## WN (P63mc), -0.8% biaxial strain in the (0001) plane
r2SCAN meta-GGA results
average volume per atom: 10.1 Å^3/atom
observed: unstrained WN (P-6m2): volume 10.23 Å³/atom (diffraction)

## Gd2Si2O7 (C2/m)
r2SCAN meta-GGA results
formation enthalpy: -3.48 eV/atom

## tetragonal Au2HgSiSe4 (I-42m)
r2SCAN meta-GGA results
average volume per atom: 25.5 Å^3/atom

## hexagonal MoCo3 (P-6m2)
r2SCAN meta-GGA results
density of states within about 0.2 eV of the Fermi energy: 0.980 states/eV per atom
average vF: 3.227 10⁵ m/s
spin polarization P close to the Fermi level: -45.76 %
maximum local spin moment: 1.953 μ_B

## cubic CdHfPd2 (Fm-3m)
SevenNet-0 (machine-learned potential) results
average volume per atom: 17.8 Å^3/atom

## rhombohedral ordered BiSbSe1.5Te1.5 (R-3m), R-3m-ordered, unlike-pair fraction 0%
r2SCAN+D3(BJ) results
lattice parameter along the a axis: 4.213 Å
cell length c: 60.16 Å
volumetric mass density: 6.902 g/cm^3
mean nearest-neighbor separation: 2.963 Å

## orthorhombic V2Cr2Al5 (Immm), +2% biaxial strain in (001), no Poisson relaxation
optPBE-vdW results
density of states within about 0.2 eV of the Fermi energy: 0.754 states/eV per atom
spin polarization P close to the Fermi level: -5.03 %
maximum local spin moment: 1.271 μ_B

## Sr3Fe2SnSe9 (P-3m1)
r2SCAN meta-GGA results
magnetization M: 0.44 μ_B/atom

## tetragonal LiFeSe2 (I-42d)
MACE-MPA-0 (machine-learned potential) results
remark: not the ground state
bulk elastic modulus: 29 GPa

## orthorhombic Cs3NbO4 (Imm2), +1.5% (001) biaxial strain
HSE06 hybrid DFT results
remark: doubtful
hole eff. mass (directional harmonic avg.): 5.527 m0

## orthorhombic Ru2PtPdNi4 (Pmm2), +1% (010) biaxial strain
DFT (PBEsol) results
density of states within about 0.2 eV of the Fermi energy: 1.742 states/eV per atom
strain energy per atom: 2.220 meV per atom
direction-averaged in-plane stress σip (positive for tension): 2.909 GPa

## orthorhombic MnFe3C4 (Pmm2)
r2SCAN meta-GGA results
average volume per atom: 7.7 Å^3/atom